Crystal, Symmetry, Method, Volume [Å³ per atom], experimental value
Ca₂CuGa₃, #8, r2SCAN, 20.2, -
Ba8Ag7InTe8F8, I-4m2, r2SCAN+rVV10, 25.2, -
Hf₄Fe₃Cu, #123, r2SCAN, 15.9, -
SrCuF₄, #140, HSE06, 14.4, volume 14.16 Å³/atom (diffraction)